First-principles data

* La2S3 in Pnma: MACE-MPA-0 (machine-learned potential) volume 25 Å^3/atom; vs measured: volume 25.78 Å³/atom (diffraction)
* MgCd2Hg3S6 in Cm: PBEsol aggregate compressional wave velocity V_P 3.743 km/s, transverse wave speed c_T in a polycrystalline solid 1.682 km/s, Debye temperature derived from elastic moduli 194.1 K
* rutile (titanium(IV) oxide), (100) slab, 13.8 Å film: PBE surface formation energy 0.6 J m⁻²; vs measured: TiO2 (rutile, P42/mnm): mean surface energy 2.2 J/m² (surface enthalpy)
* Sr2ZrRuO6 in I4/m: WC (remark: doubtful: it includes the strain energy of another functional's geometry) enthalpy of formation -2.8 eV/atom
* Cd3SeTe2 in Pm, no. 6, point defect V_Cd⁰ (site 6 of 6), 24-atom cell, from the pure elements: PBEsol formation energy 2.6 eV
* fluorite-type Al2Cu in Fm-3m: PBE DOS near E_F (about ±0.2 eV) 0.287 states/eV per atom, mean Fermi velocity ⟨v_F⟩ 11.38 10⁵ m/s
* CaH6OsSr(110) surface in F-43m, no. 216, 10.4 Å film: r²SCAN VBM depth below vacuum 4.0 eV
* Si5Sn in P3m1, no. 156, point defect V_Sn⁰, 24-atom cell, Sn-rich: SCAN (remark: doubtful: it includes the strain energy of another functional's geometry) formation energy 2.7 eV